Simulation summary

| Formula | Symmetry | Case | Theory | Remark | Result | observed |
|---|---|---|---|---|---|---|
| CuGaAl | No. 166 | - | PBEsol | - | ΔEf -0.1 eV/atom | - |
| ordered Y₃Sc₀.₅In₀.₅N₄ | No. 12 | - | PET-OMat-S (machine-learned potential) | - | Hill shear modulus 105.9 GPa; VRH Young's modulus 259.3 GPa; ν (Hill average) 0.224; longitudinal sound speed in the polycrystalline material 7.093 km s⁻¹; polycrystalline transverse sound velocity 4.229 km s⁻¹; Debye temperature derived from elastic moduli 576.7 K | - |
| T1-phase sodium niobate | - | under biaxial strain of -4.5% in the (001) plane | PBEsol | - | largest Na–ligand distance in the first coordination shell 2.977 angstrom; out-of-plane strain normal to (001) 2.251 % | - |
| PdSeS | P21/c | - | PET-MAD-S 1.6 (machine-learned potential) | doubtful: it includes the strain energy of another functional's geometry | ΔEf -0.3 eV/atom | - |
| B2 CoFe | Pm-3m | -1% biaxial strain in the (001) plane | PBE | - | atomic volume 11 Å³ per atom | unstrained CoFe (Pm-3m): volume 11.66 Å³/atom (diffraction) |
| ordered Mg₀.₂₅Zn₀.₇₅O | No. 25 | uniaxially strained by -1.6% along [100] | HSE06 | - | calculated smallest direct gap 2.808 eV | Mg0.25Zn0.75O (alloy, wurtzite, P63mc): band gap 3.8 eV (film, 300 K, optical absorption) |
| KInH₂O₂ | No. 38 | - | SevenNet-l3i5 (machine-learned potential) | - | atomic volume 15 Å³ per atom | - |
| Ti₂AgCu₃ | No. 156 | - | SevenNet-0 (machine-learned potential) | - | bulk modulus 106 GPa | - |
| ZrNb3C2N2 | Pm | - | r²SCAN | - | crystal density 7.558 g/cm3; average nearest-neighbor distance 2.230 angstrom; lattice parameter along the a axis 5.291 angstrom; b lattice parameter 3.045 angstrom; c-axis lattice parameter 5.754 angstrom; conventional-cell β 90.48 ° | - |
| ScBP₂ | No. 164 | at 5 gigapascals | r2SCAN+rVV10 | - | density of states N(E) averaged over approximately EF ± 0.2 eV 0.234 states/eV per atom | - |
| AgCuO | No. 67 | uniaxially strained by +1.2% along [001] | HSE06 | doubtful: the step to a band edge, which was taken from another method's bands, may not hold here | calculated smallest direct gap 1.540 eV | - |
| AgF₂H | No. 166 | - | PBE | - | Hill shear modulus 4.99 GPa; VRH Young's modulus 14.32 GPa; elastic stiffness constant C11 41.05 GPa; elastic stiffness constant C12 30.70 GPa; elastic stiffness constant C13 35.01 GPa | - |
| HfWN2 | P-6m2 | -2.4% uniaxial strain along [0001], other dimensions held | PBEsol | - | calculated Eg 0.0 eV | - |
| MnB₂VO₆ | No. 148 | - | LAK | doubtful: it includes the strain energy of another functional's geometry | ΔEf -2.6 eV/atom | - |
| InAlO3 | R3 | - | AM05 | doubtful | hole conductivity effective mass (directional harmonic mean) 2.634 m0 | - |
| hcp silver | No. 194 | - | revPBE | doubtful: it includes the strain energy of another functional's geometry | energy relative to fcc 0.33 meV/atom | - |
| tin selenide | - | nanosheet | PBEsol | - | softest optical mode frequency at q = 0 (negative if unstable) 36.99 cm-1 | - |
| Ca₃BiPO₈ | No. 160 | - | HSE06@PBE | - | calculated Eg 3.1 eV | - |
| TaWCo | No. 156 | - | EAM (force field) | - | elastic stiffness constant C11 229.1 GPa; elastic stiffness constant C12 113.2 GPa; elastic stiffness constant C13 80.07 GPa; elastic stiffness constant C33 270.6 GPa; elastic stiffness constant C44 16.24 GPa | - |
| cubic barium zirconate | - | P = 8 GPa, initial structure Pm-3m | PET-OMat-S (machine-learned potential) | - | atomic volume 14 Å³ per atom | BaZrO3 (Pm-3m) at ambient pressure: volume 14.73 Å³/atom (diffraction) |
| gallium nitride | - | under biaxial strain of +2% in the (0001) plane | r²SCAN | - | atomic volume 12 Å³ per atom | unstrained GaN (P63mc): volume 11.52 Å³/atom (diffraction) |
| half-Heusler titanium cobalt antimonide | - | [110] axis strained by +2.4%, remaining dimensions unchanged | optB88-vdW | - | elastic strain energy 6.572 meV/atom; uniaxial stress σ (positive in tension) 5.253 GPa | - |
| BiSbS₂I₂ | No. 31 | [100] axis strained by +1.5%, remaining dimensions unchanged | SevenNet-0+D3(BJ) (machine-learned potential) | - | softest optical mode frequency at q = 0 (negative if unstable) 24.65 cm-1 | - |
| Cu2Ni3SbO8 | R-3m | - | CHGNet 0.3.0 (machine-learned potential) | - | atomic volume 11 Å³ per atom | - |